Relaxed structures from a DFT study of interstitial Ru in Cu2O (Pn-3m)

They can include metastable forms and reference structures, such as a clean host or a free molecule. Learned potentials proposed many of the starting structures, and made any amorphous part.

A periodic cell (Cu36O18Ru, charge +2), relaxed in r2SCAN:
55
Lattice="0 -4.2466 -8.4931 -8.4931 0 4.2466 -4.2466 8.4931 0" pbc="T T T"
O -3.056 0.994 -7.483
Cu -4.237 -2.045 -6.542
Cu -4.088 2.128 -6.456
Cu -6.32 4.267 -6.456
Cu -2.192 -0.024 -6.216
O -5.257 -0.86 -5.587
O -5.209 3.194 -5.456
O -9.319 3.153 -5.295
O -1.198 -1.036 -5.031
Cu -6.653 -1.802 -4.79
Cu -8.495 0.104 -4.442
Cu -6.249 2.128 -4.376
Cu -4.228 4.318 -4.364
Cu -4.232 -0.056 -4.282
Cu -2.236 -2.304 -4.218
Cu -10.428 2.085 -4.242
Cu -2.105 1.754 -3.979
Cu -11.962 4.028 -3.874
Cu -9.435 4.534 -3.925
O -7.967 -2.557 -3.65
O -7.355 1.079 -3.342
O -7.548 5.007 -3.346
O -3.243 0.74 -2.942
Ru -6.497 -2.401 -2.394
Cu -6.409 4.08 -2.271
Cu -8.941 -1.884 -2.234
Cu -6.224 0.143 -2.181
Cu -8.403 1.907 -2.08
Cu -8.214 6.236 -2.124
Cu -4.275 1.977 -2.049
Cu -4.105 6.484 -1.962
Cu -1.945 -0.083 -1.896
Cu -10.584 3.775 -1.806
O -5.297 -1.233 -1.188
O -5.286 3.195 -1.12
O -9.423 2.695 -0.771
O -4.923 7.639 -0.78
Cu -4.171 -0.155 -0.082
Cu -6.305 2.062 -0.067
Cu -4.179 4.26 -0.088
Cu -6.218 6.509 -0.085
Cu -2.191 2.185 -0.049
Cu -8.421 4.049 -0.03
Cu -8.463 -0.064 0.196
Cu -10.546 6.408 0.174
O -7.453 5.41 0.745
O -3.199 1.03 0.99
O -7.285 1.029 1.119
O -11.774 5.359 1.08
Cu -6.333 4.431 1.844
Cu -8.436 6.42 1.939
Cu -8.491 2.138 2.023
Cu -6.195 -0.081 2.132
Cu -10.706 4.265 2.094
O -9.597 3.2 3.084

A periodic cell (Cu36O18Ru, atomic moments summing to 2 μB), relaxed in r2SCAN:
55
Lattice="0 -4.2466 -8.4931 -8.4931 0 4.2466 -4.2466 8.4931 0" pbc="T T T"
O -3.19 1.115 -7.444
Cu -4.177 -1.933 -6.456
Cu -4.596 2.058 -6.432
Cu -2.201 -0.073 -6.327
Cu -6.222 4.371 -6.243
O -5.298 -0.764 -5.578
O -9.304 3.158 -5.314
O -1.055 -0.979 -5.15
O -5.18 3.328 -5.169
Cu -10.6 2.019 -4.556
Cu -3.306 4.019 -4.634
Cu -6.46 -1.749 -4.529
Cu -8.562 0.045 -4.487
Cu -6.251 2.162 -4.282
Cu -2.215 -2.088 -4.243
Cu -4.266 0.017 -4.244
Cu -1.956 1.762 -3.798
Cu -12.287 3.881 -3.838
O -7.752 -2.672 -3.626
O -7.329 0.947 -3.423
Cu -8.927 3.876 -3.422
O -7.585 5.316 -3.304
O -3.269 0.819 -2.893
Cu -10.747 5.096 -2.328
Cu -4.3 -2.065 -2.166
Cu -8.616 -1.853 -2.232
Cu -6.27 -0.006 -2.233
Cu -6.532 4.271 -2.2
Cu -8.112 1.802 -1.98
Cu -4.314 2.069 -2.024
Ru -10.56 2.539 -2.007
Cu -4.298 6.393 -2.011
Cu -2.069 -0.117 -1.827
O -5.413 3.253 -1.127
O -5.261 -0.952 -1.006
O -5.184 7.405 -0.742
O -9.131 2.552 -0.609
Cu -9.15 4.507 -0.605
Cu -4.338 4.345 -0.055
Cu -10.719 6.467 -0.057
Cu -6.313 2.107 0.029
Cu -2.19 2.251 0.009
Cu -6.471 6.283 -0.004
Cu -4.158 0.049 0.097
Cu -8.391 -0.038 0.22
O -7.782 5.161 0.687
O -11.914 5.43 0.951
O -7.286 1.074 1.228
O -3.081 1.117 1.164
Cu -6.549 4.334 1.814
Cu -8.548 6.296 1.932
Cu -10.837 4.375 2.025
Cu -8.498 2.154 2.15
Cu -6.162 -0.01 2.202
O -9.742 3.25 3.013

A periodic cell (Cu80O40Ru, charge -1, atomic moments summing to 1 μB), relaxed in r2SCAN:
121
Lattice="4.2466 8.4931 8.4931 8.4931 -4.2466 8.4931 4.2466 8.4931 -8.4931" pbc="T T T"
Cu 6.372 10.724 -4.269
Cu 6.303 6.43 -4.151
O 5.253 9.734 -3.204
O 5.28 5.322 -3.096
Cu 6.224 8.538 -2.204
Cu 2.159 4.233 -2.097
Cu 6.344 4.244 -2.05
Cu 8.493 10.583 -2.053
Cu 4.17 6.347 -2.031
Cu 9.057 6.752 -1.508
O 7.222 7.388 -1.22
O 7.324 11.618 -1.067
O 3.222 3.176 -1.01
Ru 11.198 6.147 -0.357
Cu 2.223 2.032 0.038
Cu 4.315 4.215 0.045
Cu 8.705 4.317 -0.038
Cu 6.308 6.336 -0.047
Cu 7.918 8.661 0.004
Cu 6.213 10.609 0.018
Cu 8.376 12.692 -0.007
Cu 6.465 2.177 0.067
Cu 10.23 8.225 0.141
Cu 10.43 10.739 0.112
O 1.117 0.958 1.048
O 9.861 5.304 0.992
O 5.403 1.094 1.113
O 5.382 5.259 1.122
O 5.177 9.539 1.12
O 9.261 9.659 1.112
O 9.439 13.752 1.052
Cu 8.72 6.427 1.919
Cu 12.708 6.415 1.94
Cu 8.541 2.132 2.114
Cu 4.304 2.151 2.144
Cu 10.79 4.239 2.127
Cu 4.213 6.302 2.088
Cu 6.337 8.429 2.064
Cu 10.51 12.733 2.149
Cu 2.15 0.006 2.214
Cu 6.443 4.201 2.187
Cu 8.309 10.763 2.217
Cu 8.474 14.845 2.165
Cu 10.467 8.77 2.431
O 7.538 7.363 3.003
O 11.695 7.494 3.108
O 7.488 3.123 3.249
O 3.224 3.245 3.158
O 11.584 11.722 3.248
O 11.732 3.172 3.281
O 7.273 11.824 3.3
O 3.18 -0.979 3.368
Cu 6.546 6.252 4.108
Cu 4.333 8.203 4.104
Cu 4.348 4.234 4.227
Cu 8.575 4.219 4.246
Cu 10.684 6.415 4.2
Cu 8.523 8.431 4.161
Cu 12.713 8.521 4.233
Cu 6.447 10.443 4.18
Cu 8.465 -0.031 4.259
Cu 10.617 2.128 4.3
Cu 12.753 4.328 4.271
Cu 10.533 10.617 4.29
Cu 12.601 12.805 4.34
Cu 4.302 0.067 4.384
Cu 6.437 2.085 4.352
Cu 8.409 12.799 4.36
O 5.663 9.021 5.053
O 9.563 1.02 5.31
O 5.487 5.246 5.258
O 9.643 5.323 5.26
O 9.502 9.489 5.332
O 13.737 9.572 5.345
O 5.415 1.047 5.472
O 13.571 13.863 5.453
Cu 6.664 -0.15 6.25
Cu 4.351 6.284 6.272
Cu 14.819 12.764 6.31
Cu 8.481 2.016 6.43
Cu 6.446 4.157 6.386
Cu 10.596 4.225 6.391
Cu 8.603 6.281 6.439
Cu 12.671 6.449 6.423
Cu 6.589 8.184 6.393
Cu 10.57 8.475 6.438
Cu 14.813 8.494 6.374
Cu 8.5 10.593 6.408
Cu 12.742 10.695 6.41
O 8.118 -1.179 6.92
O 16.011 11.643 7.252
O 7.422 3.076 7.513
O 11.549 3.128 7.518
O 11.741 11.778 7.513
O 7.593 7.271 7.624
O 11.607 7.434 7.551
Cu 8.574 -0.171 8.434
Cu 4.398 8.379 8.365
Cu 14.941 10.64 8.364
Cu 12.722 8.529 8.517
Cu 10.465 2.058 8.558
Cu 8.415 4.211 8.567
Cu 12.59 4.223 8.57
Cu 6.355 6.296 8.57
Cu 10.543 6.357 8.6
Cu 8.58 8.464 8.616
O 13.837 9.646 9.455
O 9.388 1.012 9.626
O 9.404 5.338 9.633
Cu 10.563 0.006 10.624
Cu 10.487 4.238 10.628
Cu 14.776 8.595 10.629
Cu 8.352 2.102 10.687
Cu 12.612 6.318 10.703
Cu 10.617 8.475 10.708
Cu 8.422 6.41 10.771
O 11.565 3.102 11.582
O 11.578 7.353 11.805
Cu 10.533 2.114 12.734
Cu 10.415 6.349 12.842
Cu 13.196 5.941 14.595

A periodic cell (Cu36O18Ru, charge -1, atomic moments summing to 1 μB), relaxed in r2SCAN with forces of up to 0.18 eV/Å left:
55
Lattice="0 -4.2466 -8.4931 -8.4931 0 4.2466 -4.2466 8.4931 0" pbc="T T T"
O -2.831 0.925 -7.501
Ru -1.589 -0.443 -6.522
Cu -6.199 4.117 -6.541
Cu -6.227 -0.021 -6.37
Cu -3.934 1.92 -6.386
Cu -3.761 -1.975 -6.282
O -5.019 3.144 -5.487
O -9.465 3.29 -5.377
O -5.129 -1.043 -5.34
Cu -6.256 -2.201 -4.516
Cu -2.677 0.158 -4.549
Cu -6.267 2.322 -4.397
Cu -1.888 -2.255 -4.338
Cu -8.453 0.083 -4.346
Cu -10.417 2.105 -4.326
Cu -4.064 4.251 -4.331
Cu -8.449 4.375 -4.273
Cu -4.92 0.261 -3.947
O -7.296 -3.429 -3.648
O -7.493 1.377 -3.4
O -7.445 5.498 -3.207
O -3.35 1.298 -3.072
Cu -8.213 -2.462 -2.387
Cu -10.556 4.242 -2.327
Cu -4.358 -1.911 -2.236
Cu -6.612 0.278 -2.162
Cu -8.576 2.272 -2.168
Cu -4.273 6.297 -2.2
Cu -6.438 4.441 -2.071
Cu -2.301 0.144 -2.042
Cu -4.491 2.294 -2.046
O -5.48 7.338 -1.28
O -5.517 -0.891 -1.198
O -8.909 -1.552 -0.996
O -9.564 3.391 -1.046
O -5.44 3.392 -0.917
Cu -8.737 0.461 -0.371
Cu -0.058 -0.145 -0.311
Cu -4.36 0.005 -0.056
Cu -10.588 6.405 -0.053
Cu -2.032 1.988 0.025
Cu -6.477 2.175 0.005
Cu -8.452 4.367 0.023
Cu -6.399 6.35 -0.043
Cu -4.119 4.234 0.076
Cu -10.592 2.436 0.21
O -3.173 0.9 1.023
O -7.48 0.975 0.973
O -11.556 5.307 1.082
O -7.335 5.302 1.136
Cu -6.357 -0.058 1.983
Cu -8.511 2.064 2.043
Cu -8.414 6.428 2.1
Cu -10.518 4.231 2.154
O -9.488 3.111 3.2

A periodic cell (Cu36O18Ru, charge +1, atomic moments summing to 3 μB), relaxed in r2SCAN with forces of up to 0.11 eV/Å left:
55
Lattice="0 -4.2466 -8.4931 -8.4931 0 4.2466 -4.2466 8.4931 0" pbc="T T T"
O -2.921 1.287 -7.353
Cu -4.262 -2.201 -6.389
Cu -6.364 4.182 -6.351
Cu -2.069 0.016 -6.324
Cu -4.116 2.21 -6.309
O -1.208 -1.268 -5.314
O -5.371 -1.178 -5.32
O -5.302 3.134 -5.261
Cu -2.191 2.13 -4.397
Cu -10.591 2.371 -4.375
Cu -8.635 4.224 -4.365
Cu -4.255 -0.094 -4.335
Cu -4.138 4.209 -4.291
Cu -2.29 -2.321 -4.244
Cu -6.439 -2.204 -4.229
Cu -8.353 0.021 -4.066
Cu -6.199 1.993 -4.135
O -3.135 0.939 -3.295
O -7.464 -3.295 -3.158
O -7.543 5.077 -3.141
O -7.136 0.889 -3.031
Cu -8.335 2.124 -2.334
Cu -3.988 2.199 -2.268
Cu -6.213 4.226 -2.194
Cu -8.545 6.304 -2.182
Cu -8.588 -2.285 -2.11
Cu -2.243 -0.207 -2.127
Cu -10.511 4.225 -2.126
Cu -4.274 6.259 -2.124
O -5.296 -0.95 -1.294
O -4.818 3.484 -1.254
Cu -6.659 0.457 -1.117
O -9.357 3.153 -1.104
O -5.375 7.285 -1.022
Cu -4.188 0.025 -0.151
Cu -10.527 6.448 -0.174
Cu -8.557 4.518 -0.056
Cu -3.915 4.507 -0.024
Cu -5.722 2.452 0.06
Cu -6.428 6.342 0.135
Cu -4.36 8.381 0.082
Cu -2.165 2.281 0.153
Cu -8.769 -0.456 0.322
Ru -8.106 1.998 0.276
O -11.603 5.41 0.93
O -3.146 1.01 1.047
O -7.512 5.349 1.229
Cu -6.128 0.367 1.38
O -8.037 0.642 1.698
Cu -6.555 4.004 2.082
Cu -10.561 4.48 2.143
Cu -8.638 6.542 2.063
Cu -8.787 2.008 2.713
O -9.777 7.73 2.881
O -9.658 3.479 3.408

A periodic cell (Cu36O18Ru, charge +3, atomic moments summing to 0.9 μB), relaxed in r2SCAN with forces of up to 0.16 eV/Å left:
55
Lattice="0 -4.2466 -8.4931 -8.4931 0 4.2466 -4.2466 8.4931 0" pbc="T T T"
Cu -4.291 4.173 -8.381
O -3.393 1.016 -7.473
Cu -2.224 -0.03 -6.503
Cu -4.092 -2.08 -6.296
Cu -6.41 -0.035 -6.302
Cu -4.304 2.123 -6.327
Cu -6.176 4.242 -6.179
O -1.041 -0.978 -5.45
O -5.321 -1.126 -5.315
O -9.65 3.195 -5.14
O -5.144 3.185 -5.085
Cu -8.659 -0.09 -4.375
Cu -4.222 0 -4.367
Cu -1.997 -2.092 -4.301
Cu -6.334 -2.182 -4.214
Cu -10.797 2.104 -4.216
Cu -6.345 2.085 -4.21
Cu -8.442 4.233 -4.191
Cu -4.109 4.419 -4.158
O -3.114 1.125 -3.421
O -7.534 0.961 -3.348
O -7.411 -3.232 -3.162
O -7.233 5.253 -3.225
Cu -1.667 0.034 -2.846
Cu -6.418 -0.047 -2.286
Cu -8.576 6.161 -2.327
Cu -8.451 -2.099 -2.163
Cu -4.148 1.971 -2.168
Cu -8.437 2.104 -2.234
Cu -6.26 4.104 -2.157
Cu -10.48 4.308 -2.137
Cu -4.401 6.579 -2.099
O -5.218 -1.021 -1.284
Ru -3.319 -0.425 -1.069
O -5.289 2.945 -1.089
O -9.364 3.26 -1.139
O -5.547 7.575 -0.97
Cu -8.384 0.032 -0.171
Cu -2.215 2.01 -0.082
Cu -10.534 2.26 -0.136
Cu -4.403 4.164 -0.036
Cu -8.432 4.294 0.046
Cu -10.482 6.638 0.025
Cu -6.316 1.948 0.057
Cu -6.283 6.275 0.181
Cu -4.631 -0.009 0.967
O -7.484 1.017 1.121
O -11.657 5.664 1.093
O -3.018 1.015 1.231
O -7.484 5.333 1.219
Cu -8.631 2.137 2.031
Cu -10.731 4.404 2.083
Cu -6.556 -0.049 2.315
Cu -8.606 6.357 2.272
O -9.782 3.146 3.046

A periodic cell (Cu36O18Ru, charge +1, atomic moments summing to 3 μB), relaxed in r2SCAN with forces of up to 0.21 eV/Å left:
55
Lattice="0 -4.2466 -8.4931 -8.4931 0 4.2466 -4.2466 8.4931 0" pbc="T T T"
O -3.07 1.002 -7.475
Ru -1.847 -0.278 -6.601
Cu -3.993 -1.975 -6.38
Cu -6.291 4.143 -6.405
Cu -4.091 2.022 -6.314
O -5.17 -0.93 -5.401
O -9.507 3.205 -5.359
O -5.201 3.126 -5.321
Cu -6.177 -2.178 -4.531
Cu -1.912 -2.22 -4.467
Cu -8.471 -0.024 -4.35
Cu -2.287 0.297 -4.377
Cu -8.417 4.301 -4.352
Cu -10.512 2.081 -4.295
Cu -6.391 2.18 -4.267
Cu -4.229 4.279 -4.246
Cu -4.619 0.228 -4.035
Cu -2.301 2.609 -3.99
O -7.126 -3.452 -3.622
O -7.409 5.478 -3.356
O -7.473 1.089 -3.25
O -3.359 1.292 -2.997
Cu -8.187 -2.427 -2.561
Cu -4.233 -1.994 -2.258
Cu -10.463 4.135 -2.314
Cu -4.309 6.402 -2.257
Cu -6.369 0.096 -2.155
Cu -6.459 4.434 -2.178
Cu -8.632 1.958 -2.102
Cu -4.464 2.338 -1.975
Cu -2.316 0.169 -1.922
O -9.118 -1.478 -1.348
O -5.429 7.406 -1.197
O -5.279 -0.98 -1.126
O -9.575 3.164 -1.054
O -5.557 3.391 -0.961
Cu -8.336 -0.199 -0.238
Cu -6.417 6.365 -0.064
Cu -4.237 0.035 0.019
Cu -6.519 2.14 -0.019
Cu -2.051 2.075 -0.042
Cu -8.502 4.25 -0.046
Cu -4.291 4.287 0.033
Cu -10.545 6.426 -0.048
O -7.499 0.938 0.96
O -7.439 5.3 1.02
O -11.636 5.386 1.009
O -3.102 1.021 1.08
Cu -6.352 -0.062 2.007
Cu -8.552 2.05 1.982
Cu -10.596 4.335 2.115
Cu -6.332 4.284 2.065
Cu -8.467 6.385 2.072
O -9.543 3.155 3.067
Cu -12.67 8.347 3.99

A periodic cell (Cu36O18Ru, charge +3, net moment 1 μB), relaxed in HSE06 with forces of up to 0.12 eV/Å left:
55
Lattice="0 -4.2466 -8.4931 -8.4931 0 4.2466 -4.2466 8.4931 0" pbc="T T T"
Cu -0.317 -4.089 -8.368
O -3.194 1.046 -7.456
Cu -4.178 2.191 -6.403
Cu -6.364 4.253 -6.372
Cu -4.301 -2.18 -6.342
Cu -2.189 0.015 -6.33
O -9.491 3.118 -5.375
O -5.285 -1.034 -5.289
O -5.174 3.32 -5.333
O -1.136 -1.005 -5.24
Cu -10.48 1.785 -4.38
Cu -8.164 4.107 -4.377
Cu -4.215 0.036 -4.253
Cu -6.283 2.235 -4.333
Cu -2.158 -2.091 -4.183
Cu -8.483 0.008 -4.247
Ru -10.607 4.259 -4.247
Cu -4.142 4.321 -4.163
Cu -6.49 -1.775 -4.117
O -7.447 1.213 -3.324
O -3.171 1.075 -3.166
O -7.45 5.29 -3.171
O -7.483 -3.103 -3.122
Cu -4.351 -2.146 -2.189
Cu -6.455 0.103 -2.226
Cu -8.523 2.197 -2.189
Cu -8.577 -2.048 -2.051
Cu -2.119 -0.006 -2.132
Cu -4.236 2.126 -2.127
Cu -6.354 4.261 -2.118
Cu -4.126 6.404 -2.058
Cu -10.738 4.401 -1.786
O -5.448 -1.053 -1.185
O -5.3 3.177 -1.09
O -5.273 7.46 -1.075
O -9.568 3.192 -1.045
Cu -4.337 -0.061 -0.088
Cu -6.32 6.349 -0.063
Cu -8.535 0.061 0.014
Cu -10.588 2.12 0.034
Cu -6.38 2.138 -0.042
Cu -8.438 4.202 -0.018
Cu -4.261 4.22 -0.001
Cu -10.609 6.376 -0.001
Cu -2.194 2.028 0.082
O -7.405 1.073 1.039
O -7.345 5.266 0.993
O -3.304 0.942 1.08
O -11.524 5.31 1.182
Cu -6.236 -0.136 1.781
Cu -8.396 6.312 2.046
Cu -6.291 4.244 2.081
Cu -8.447 2.067 2.186
Cu -10.514 4.157 2.222
O -9.521 3.051 3.323

A periodic cell (Cu36O18Ru, charge +3, net moment 3 μB), relaxed in HSE06:
55
Lattice="0 -4.2466 -8.4931 -8.4931 0 4.2466 -4.2466 8.4931 0" pbc="T T T"
Cu -0.351 -4.065 -8.344
O -3.191 1.053 -7.455
Cu -4.178 2.198 -6.408
Cu -6.363 4.253 -6.372
Cu -4.3 -2.186 -6.337
Cu -2.19 0.024 -6.331
O -9.461 3.077 -5.418
O -5.286 -1.04 -5.29
O -5.189 3.294 -5.324
O -1.151 -0.975 -5.209
Cu -10.46 1.755 -4.401
Cu -8.127 4.08 -4.4
Cu -6.279 2.195 -4.319
Cu -2.168 -2.089 -4.183
Cu -8.485 0.008 -4.247
Cu -4.22 0.025 -4.248
Ru -10.608 4.255 -4.248
Cu -4.172 4.315 -4.166
Cu -6.511 -1.742 -4.097
O -7.44 1.188 -3.293
O -3.179 1.072 -3.167
O -7.444 5.285 -3.173
O -7.512 -3.062 -3.079
Cu -4.334 -2.153 -2.184
Cu -6.439 0.093 -2.194
Cu -8.518 2.197 -2.189
Cu -2.12 0.001 -2.129
Cu -4.237 2.128 -2.126
Cu -6.355 4.256 -2.122
Cu -4.143 6.411 -2.066
Cu -8.587 -2.012 -2.021
Cu -10.767 4.408 -1.749
O -5.417 -1.057 -1.167
O -5.295 3.185 -1.086
O -5.279 7.466 -1.076
O -9.578 3.172 -1.041
Cu -4.306 -0.056 -0.085
Cu -6.309 6.348 -0.065
Cu -8.532 0.072 0.036
Cu -10.599 2.113 0.037
Cu -6.371 2.146 -0.042
Cu -8.44 4.19 -0.04
Cu -4.256 4.233 -0.004
Cu -10.609 6.376 -0.002
Cu -2.199 2.066 0.068
O -7.394 1.09 1.036
O -7.328 5.235 0.96
O -3.289 0.966 1.072
O -11.555 5.316 1.164
Cu -6.206 -0.146 1.745
Cu -8.385 6.274 2.017
Cu -6.288 4.236 2.081
Cu -8.453 2.065 2.185
Cu -10.531 4.167 2.191
O -9.529 3.074 3.291

A periodic cell (Cu36O18Ru, charge +2), relaxed in HSE06 with forces of up to 0.12 eV/Å left:
55
Lattice="0 -4.2466 -8.4931 -8.4931 0 4.2466 -4.2466 8.4931 0" pbc="T T T"
Cu -0.314 -4.103 -8.367
O -3.189 1.023 -7.461
Cu -6.293 0.009 -6.406
Cu -4.17 2.181 -6.414
Cu -6.363 4.252 -6.373
Cu -4.308 -2.174 -6.329
Cu -2.185 0.001 -6.335
O -9.497 3.113 -5.385
O -5.286 -1.012 -5.284
O -5.169 3.309 -5.345
O -1.136 -1.013 -5.238
Cu -10.49 1.804 -4.39
Cu -8.166 4.121 -4.379
Cu -4.217 0.06 -4.258
Cu -6.284 2.241 -4.333
Cu -2.158 -2.087 -4.172
Cu -8.484 0.009 -4.246
Ru -10.606 4.26 -4.248
Cu -4.135 4.308 -4.179
Cu -6.48 -1.787 -4.106
O -7.449 1.22 -3.326
O -3.167 1.077 -3.159
O -7.478 -3.094 -3.116
O -7.441 5.313 -3.145
Cu -4.345 -2.122 -2.165
Cu -6.462 0.113 -2.225
Cu -8.525 2.204 -2.19
Cu -8.584 -2.056 -2.052
Cu -2.119 -0.016 -2.135
Cu -4.235 2.126 -2.126
Cu -6.353 4.269 -2.113
Cu -4.133 6.378 -2.083
Cu -10.72 4.412 -1.807
O -5.457 -1.03 -1.174
O -5.302 3.176 -1.093
O -5.282 7.434 -1.098
O -9.565 3.192 -1.032
Cu -4.343 -0.048 -0.075
Cu -6.32 6.342 -0.071
Cu -8.533 0.065 -0.003
Cu -10.585 2.123 0.042
Cu -6.385 2.137 -0.049
Cu -8.443 4.197 0
Cu -4.256 4.199 0.004
Cu -10.609 6.376 -0.003
Cu -2.192 2.022 0.084
O -7.411 1.075 1.025
O -7.345 5.269 0.993
O -3.308 0.95 1.091
O -11.515 5.289 1.167
Cu -6.254 -0.148 1.793
Cu -8.39 6.317 2.047
Cu -8.447 2.062 2.188
Cu -10.507 4.15 2.22
O -9.52 3.047 3.328

A periodic cell (Cu36O18Ru, charge +1, net moment 3 μB), relaxed in HSE06 with forces of up to 0.21 eV/Å left:
55
Lattice="0 -4.2466 -8.4931 -8.4931 0 4.2466 -4.2466 8.4931 0" pbc="T T T"
O -3.371 1.223 -7.291
Cu -4.189 -2.096 -6.486
Cu -6.429 4.246 -6.324
Cu -4.421 2.246 -6.202
Cu -2.327 0.17 -6.023
O -1.174 -1.168 -5.415
O -5.271 -1.08 -5.386
O -9.529 3.086 -5.215
O -5.48 3.249 -5.109
Cu -8.386 -0.198 -4.428
Cu -6.302 -2.177 -4.324
Cu -2.158 -2.193 -4.269
Cu -4.289 -0.028 -4.226
Cu -2.159 2.078 -4.243
Cu -8.487 4.203 -4.211
Cu -6.501 2.063 -4.146
Cu -10.749 2.31 -4.083
Cu -4.267 4.232 -4.143
O -7.412 -3.194 -3.255
O -7.573 0.913 -3.201
O -3.19 1 -3.16
O -7.43 5.267 -3.166
Cu -8.62 -2.161 -2.321
Cu -6.426 -0.098 -2.184
Cu -2.092 -0.119 -2.171
Cu -8.596 2.015 -2.138
Cu -6.383 4.189 -2.12
Cu -10.648 4.253 -2.125
Cu -4.182 6.238 -2.092
Cu -8.51 6.325 -2.146
Cu -4.125 2.106 -2.024
O -5.341 -1.121 -1.114
O -9.61 3.133 -1.086
O -5.287 3.175 -1.068
O -5.281 7.309 -1.085
Ru -1.91 1.869 -0.268
Cu -8.466 -0.243 -0.154
Cu -4.241 -0.078 -0.07
Cu -6.278 1.963 -0.139
Cu -8.501 4.193 -0.067
Cu -10.585 6.277 -0.023
Cu -6.439 6.359 -0.014
Cu -2.409 4.122 0.139
Cu -4.714 4.469 0.161
O -7.205 0.69 0.79
O -3.164 0.996 0.976
O -7.481 5.266 1.04
O -11.571 5.208 1.103
Cu -8.221 1.77 1.825
Cu -10.403 4.051 1.934
Cu -6.242 -0.206 2.056
Cu -6.402 4.221 2.108
Cu -8.513 6.283 2.165
O -9.192 2.931 2.805
Cu -12.715 8.432 4.196

A periodic cell (Cu36O18Ru, net moment 2 μB), relaxed in HSE06 with forces of up to 0.19 eV/Å left:
55
Lattice="0 -4.2466 -8.4931 -8.4931 0 4.2466 -4.2466 8.4931 0" pbc="T T T"
O -2.976 1.017 -7.531
Ru -1.76 -0.262 -6.63
Cu -6.27 4.19 -6.505
Cu -4.022 -2.01 -6.413
Cu -4.043 2.025 -6.392
O -0.66 -1.444 -5.515
O -5.251 -1.014 -5.403
O -5.166 3.158 -5.444
O -9.486 3.277 -5.394
Cu -6.234 -2.21 -4.462
Cu -2.622 0.264 -4.542
Cu -1.987 -2.217 -4.448
Cu -8.375 0.076 -4.333
Cu -10.455 2.139 -4.325
Cu -6.321 2.261 -4.327
Cu -8.416 4.34 -4.339
Cu -4.19 4.25 -4.324
Cu -4.864 0.173 -3.969
O -7.146 -3.457 -3.487
O -7.377 1.217 -3.253
O -7.407 5.452 -3.275
O -3.361 1.242 -3.049
Cu -8.189 -2.415 -2.435
Cu -4.269 -2.01 -2.219
Cu -10.441 4.153 -2.196
Cu -4.262 6.386 -2.242
Cu -6.455 0.122 -2.09
Cu -2.232 0.152 -2.053
Cu -8.549 2.083 -2.072
Cu -6.431 4.398 -2.131
Cu -4.424 2.295 -2.008
O -5.351 7.457 -1.234
O -5.373 -1.014 -1.123
O -5.466 3.359 -0.958
O -9.493 3.236 -0.943
Cu -8.485 -0.041 -0.187
Cu -2.046 2.09 -0.068
Cu -6.334 6.427 -0.088
Cu -4.28 0 -0.041
Cu -6.478 2.166 0.011
Cu -8.421 4.349 0.014
Cu -4.197 4.266 0.018
Cu -10.6 6.366 -0.036
Cu -10.674 2.498 0.294
O -7.516 1.008 0.989
O -3.132 1.001 0.973
O -11.648 5.299 1.037
O -7.341 5.404 1.043
Cu -6.354 0.015 2.012
Cu -8.493 2.127 2.065
Cu -10.569 4.309 2.148
Cu -6.31 4.298 2.068
Cu -8.42 6.462 2.067
O -9.476 3.224 3.154
Cu -12.645 8.368 4.043

A periodic cell (Cu36O18Ru, charge -1, net moment 1 μB), relaxed in HSE06 with forces of up to 0.13 eV/Å left:
55
Lattice="0 -4.2466 -8.4931 -8.4931 0 4.2466 -4.2466 8.4931 0" pbc="T T T"
O -3.238 1.179 -7.519
Cu -4.199 -1.99 -6.489
Cu -4.478 2.181 -6.481
Cu -2.241 -0.005 -6.441
Cu -6.304 4.358 -6.324
O -5.252 -0.788 -5.593
O -1.115 -0.909 -5.262
O -9.288 3.211 -5.253
O -5.231 3.355 -5.258
Cu -3.356 3.954 -4.579
Cu -6.372 -1.795 -4.536
Cu -8.514 0.067 -4.436
Cu -10.564 2.125 -4.444
Cu -2.157 -2.064 -4.291
Cu -4.258 0.059 -4.286
Cu -6.26 2.191 -4.327
Cu -8.554 -4.109 -4.239
Cu -1.934 1.752 -3.723
O -7.638 -2.665 -3.541
O -7.232 0.935 -3.417
Cu -8.8 3.9 -3.349
O -7.452 5.356 -3.274
O -3.327 0.861 -2.908
Cu -10.748 4.956 -2.306
Cu -4.249 -2.099 -2.153
Cu -8.615 -1.827 -2.244
Cu -6.243 -0.069 -2.228
Cu -6.437 4.288 -2.173
Cu -8.021 1.769 -1.974
Cu -4.353 2.093 -2.018
Cu -4.345 6.373 -2.046
Cu -2.175 -0.153 -1.89
Ru -10.442 2.565 -1.878
O -5.434 3.215 -1.051
O -5.291 -1.058 -1.011
O -5.316 7.332 -0.818
O -9.041 2.425 -0.553
Cu -9.129 4.434 -0.503
Cu -4.329 4.335 -0.072
Cu -2.152 2.214 -0.049
Cu -6.565 6.258 0.019
Cu -10.742 6.427 -0.019
Cu -4.232 0.006 0.069
Cu -6.342 2.066 0.095
Cu -8.414 -0.066 0.161
O -7.81 5.153 0.807
O -11.894 5.398 1.001
O -3.128 1.111 1.062
O -7.316 0.988 1.25
Cu -6.552 4.309 1.871
Cu -10.776 4.361 2.04
Cu -8.532 6.329 2.025
Cu -6.155 -0.01 2.242
Cu -8.467 2.123 2.186
O -9.668 3.272 3.046
